PBE+D2 predicts that MgSn3O4 (Pmm2) has a calculated bandgap energy of 0.43 eV.
GLLB-SC gives β-GaSe a calculated bandgap energy of 1.75 eV. In the lab, GaSe (P63/mmc) shows a band gap of 2.09 eV (hexagonal).
B3PW91 gives ZnSe a calculated bandgap energy of 2.43 eV. Experiment gives ZnSe (F-43m) a band gap of 2.8 eV (cubic).
PBE gives the (0001) 2H-Ag surface (14.4 Å thin film) a calculated bandgap energy of 0.00 eV. Experimentally, bulk Ag (phase not stated) has a band gap of 0 eV (a metal, no gap).
PBE gives Mg4PBr5 (P-62m) a calculated bandgap energy of 1.88 eV.
r2SCAN gives the (0001) alpha-Tl surface (5.6 Å thin film) a calculated bandgap energy of 0.00 eV. As measured, bulk Tl (P63/mmc) has a band gap of 0 eV (a metal, no gap).
LDA predicts that an isolated sheet of HfZrTa2Se8 has a calculated bandgap energy of 0.00 eV.
PBEsol predicts that ZnPt (P213) has a calculated bandgap energy of 0.00 eV.
r2SCAN predicts that the (11-20) AgGaNBr surface (R3m) (8.3 Å thin film) has a calculated bandgap energy of 0.89 eV.
LDA gives a (11-20) slab of SrPbCl4 (~8 Å slab cut parallel to {110} of the cubic parent structure, with Ca occupying the outermost Pb sites) a calculated bandgap energy of 3.69 eV.
PBE0@PBE predicts that the (001) monoclinic Li2CO3 surface (11.2 Å thin film) has a calculated bandgap energy of 7.62 eV. When bulk Li2CO3 (C2/c) is measured, the optical gap is 7.5 eV (roughly, between 7.1 and 7.6 eV by the onset's assumed shape, at 295 K, by reflection electron energy loss spectroscopy).
LAK gives a sheet of Mo2S3Se (P21/m) (2 layers) a calculated bandgap energy of 1.42 eV. As measured, Mo2S3Se (alloy, P63/mmc) has an optical gap of 1.79 eV (1 layer, photoluminescence).